Task: estimate the PET-MAD-S 1.6 (machine-learned potential) result for PbGe2SSe2 [P-3m1].
Answer: formation energy from the elements -0.30 eV atom⁻¹

Q: What does HSE06 give for La2RuCuC [P4/mmm]?
A: The calculated band gap is 0.00 eV.

Q: What does MS0 give for PdSn2 [Fm-3m] (under uniaxial strain of +3% in the [001] direction)?
A: The atomic volume is 22.3 Å³ per atom.
As measured, unstrained PdSn2 (I41/acd) has a volume of 21.37 Å³/atom (diffraction).

Task: estimate the PBE0+SOC result for In2Al5As4P3 [R3m] ((0001) plane strained biaxially by -1%).
Answer: calculated band gap 2.00 eV